{"compound": "MoTc4Si3", "space_group": "I4/mcm", "method": "r2SCAN, harmonic", "lowest zone-center optical phonon frequency from r2SCAN (imaginary modes shown as negative) [1/cm]": 70, "highest zone-centre mode frequency from r²SCAN, neglecting LO–TO splitting [1/cm]": 524, "r2SCAN frequency of the softest cell-doubling mode (imaginary shown as negative) [1/cm]": 33, "most negative vibrational frequency with the r2SCAN meta-GGA (0 if all frequencies are real) [1/cm]": 0, "r²SCAN maximum phonon frequency ω_max [1/cm]": 525, "mean phonon wavenumber at the r²SCAN level [1/cm]": 230}
{"compound": "YTiRuO6", "space_group": "P1", "method": "r2SCAN meta-GGA", "magnetic moment per atom [μB per atom]": 0.0}
{"compound": "BaSrSiO3(CN2)", "space_group": "R3c", "method": "PBE0", "V/N [Å^3/atom]": 17}
{"compound": "Sr4Cu2O7", "space_group": "C2/m", "system": "temperature: 300", "method": "HSE06 hybrid DFT", "c-axis κl at T = 300 K obtained by solving the BTE at the HSE06 level [W/m-K]": 2.43}
{"compound": "K2LiAlH6", "space_group": "Fm-3m", "method": "HSE06 hybrid DFT", "calculated smallest direct band-gap energy Eg,dir [eV]": 4.10}
{"compound": "CaTm5MgS8 (130) surface", "space_group": "Cmc21", "method": "r2SCAN meta-GGA", "surface energy σ [J m-2]": 0.7}
{"compound": "CaFe3Ti4O12", "space_group": "R3", "method": "r2SCAN+U", "remark": "the magnetic order is undecided", "largest atomic magnetic moment [μB]": 3.43, "magnetization [T]": 0.67, "energy change from FM to the most stable non-FM ordering [meV per magnetic atom]": 0.0, "experiment": "CaFe3Ti4O12 (Im-3): ordered moment 3.78 μB (for Fe, 1.5 K, neutron powder diffraction)"}
{"compound": "(BF3)(PF3)", "space_group": "P212121", "system": "(201) slab", "method": "r2SCAN+rVV10", "surface energy σ [J m-2]": 0.1}
{"compound": "ZnSi7P2", "space_group": "P-4m2", "method": "HSE06 with spin-orbit coupling where it matters, over all directions", "electron band mass [m₀]": 0.34}
{"compound": "Ba2AuP", "space_group": "Fm-3m", "system": "temperature: 600, bands: hse06, carriers: holes, doping: 19", "method": "AMSET without the carriers' screening of phonons (r2SCAN's bands fitted to HSE06's, with spin-orbit coupling)", "hole mobility at 600 K (AMSET) [cm²/(V s)]": 41, "hole drift mobility along the second-best axis at T = 600 K from AMSET [cm²/(V s)]": 41, "relative contribution of polar optical phonons to hole scattering in the pure crystal at 600 K [%]": 93, "polar optical phonon scattering rate of holes in the pure crystal at 600 K [per ps]": 106.7, "AMSET-calculated mobility at 600 K for a hole concentration of 10¹⁹ cm⁻³ [cm²/(V s)]": 38, "electrical conductivity σ computed with AMSET for 10¹⁹ cm⁻³ hole doping at 600 K [S/cm]": 61}
{"compound": "Ta2ReRh", "space_group": "Fm-3m", "method": "DFT-LDA", "V/N [Å^3/atom]": 16}
{"compound": "LiBeP (10-10) surface", "space_group": "P63mc", "method": "r2SCAN+rVV10", "surface energy σ [J m-2]": 0.8}
{"compound": "BeB2S4", "space_group": "I-4", "system": "temperature: 300", "method": "r2SCAN meta-GGA", "r2SCAN BTE lattice thermal conductivity along c at 300 K [W/m-K]": 67.10}
{"compound": "TlSc3Te5", "space_group": "C2/m", "system": "temperature: 300", "method": "Boltzmann equation in r2SCAN", "mean relative phonon linewidth at 300 K (BTE, r2SCAN) [%]": 6.48, "Wigner coherence term as a fraction of the total lattice thermal conductivity at 300 K (r2SCAN, Boltzmann transport) [%]": 39.90}
{"compound": "Li3Mo2N4", "space_group": "R-3m", "method": "r2SCAN meta-GGA", "calculated E_gap [eV]": 0.0}
{"compound": "Co2Fe5S8", "space_group": "P-42m", "method": "r2SCAN meta-GGA", "magnetic moment per atom [μB per atom]": 0.3}
{"compound": "W23Si44Bi8As2", "space_group": "C2/m", "method": "r2SCAN, with independent particles", "imaginary refractive index k of the film at 365 nm": 2.47, "thin-film refractive index (n) at λ = 365 nm": 3.70}
{"compound": "Be5ZnAs2Se3", "space_group": "I-4m2", "system": "bands: hse06, direction: fastest, kelvin: 300, field: 100, length: 50", "method": "ensemble Monte Carlo (on r2SCAN's valleys corrected by HSE06)", "remark": "with couplings borrowed from higher states", "drift velocity of electrons in an electric field of 100 kV/cm [10⁷ cm/s]": 0.29, "average energy per electron in an electric field of 100 kV/cm [eV]": 0.048, "electron v_avg from x = 0 to 50 nm under an applied field of 100 kV/cm [10⁷ cm/s]": 0.29, "Monte Carlo electron mobility along the field [cm²/(V s)]": 32}
{"compound": "Ti3Sn11O7", "space_group": "P1", "method": "r2SCAN meta-GGA", "volumetric mass density [g/cm3]": 5.28, "E_hull (compound itself excluded from the hull) [meV atom⁻¹]": 70, "cohesion energy [eV/atom]": 4.81, "electronic DOS g(EF) [per eV per atom]": 0.00}
{"compound": "ZnAlAsTe", "space_group": "Pmn21", "method": "HSE06 with spin-orbit coupling", "HSE06 overall share of valence-band-edge spins along a single axis [%]": 100, "CBM spin splitting (HSE06) [meV]": 0.000, "linear spin-splitting coefficient at the conduction band minimum (HSE06) [eV Å]": 0.00, "proportion of Rashba-type spin texture at the CB edge calculated with HSE06 [%]": 0.00, "valley splitting Δv of the valence band edge at the HSE06 level [meV]": 0.000, "HSE06+SOC band gap indirectness (E_dir − Eg) [eV]": 0.00}
{"compound": "PO2Cl", "space_group": "Pna21", "method": "HSE06 hybrid DFT", "magnetic moment per atom [μB per atom]": 0.0}
{"compound": "La3BiO7 (010) surface", "space_group": "Cmcm", "method": "r2SCAN meta-GGA", "remark": "may be polar", "surface energy σ [J m-2]": 1.2}
{"compound": "MgPo", "space_group": "F-43m", "system": "temperature: 300", "method": "Boltzmann equation in r2SCAN+rVV10", "average κ_lat (r2SCAN+vdW, 300 K) [W/m-K]": 8.19, "minimum principal component of κph(300 K) from the BTE at the r²SCAN level [W/m-K]": 8.19, "ratio of κL in the most conductive direction to that in the least conductive at 300 K (Boltzmann transport, r²SCAN)": 1.00, "mean relative phonon linewidth at 300 K (BTE, r2SCAN) [%]": 2.10, "Wigner coherence term as a fraction of the total lattice thermal conductivity at 300 K (r2SCAN, Boltzmann transport) [%]": 1.10}
{"compound": "Mo2CrB6P12 (11-23) surface", "space_group": "P-62m", "system": "no spin", "method": "r2SCAN meta-GGA", "remark": "may be polar", "surface energy σ [J m-2]": 1.8}
{"compound": "TlOs2O2Br4", "space_group": "Cmmm", "system": "spin-orbit: if heavy", "method": "the Boltzmann equation for a metal (r2SCAN, scaled by Ziman's formula, with PBEsol's spin-orbit correction)", "r2SCAN Ziman electron-phonon resistivity at 77 K, SOC-corrected where applicable [uOhm cm]": 3.23}
{"compound": "La2Ni2In", "space_group": "P4/mbm", "method": "r2SCAN, from the optical spectrum", "Drude plasma frequency [eV]": 3.61}
{"compound": "SrMg3Cd2", "space_group": "P6/mmm", "method": "r2SCAN, from the optical spectrum", "Drude plasma frequency [eV]": 5.16}
{"compound": "K2HfO3", "space_group": "Pmc21", "method": "r2SCAN0", "magnetic moment per atom [μB per atom]": 0.0}
{"compound": "Nb2V2C3", "space_group": "C2/m", "system": "(31-1) surface", "method": "r2SCAN meta-GGA", "vacuum work function [eV]": 4.0}
{"compound": "MgTi3Pt4Ge4", "space_group": "P-43m", "method": "r2SCAN meta-GGA", "magnetic moment per atom [μB per atom]": 0.0}
{"compound": "InGaSiSe2 (11-20) surface", "space_group": "P3m1", "method": "r2SCAN+rVV10", "surface energy σ [J m-2]": 0.9}
{"compound": "YFeO3", "space_group": "P63cm", "method": "r2SCAN+U", "B0 [GPa]": 170}